Computed values

Formula, Symmetry, Theory, V/N [Å^3/atom], observed
C49 hafnium disilicide, Cmcm, OFR2, 16.0, volume = 16.23 Å³/atom (diffraction)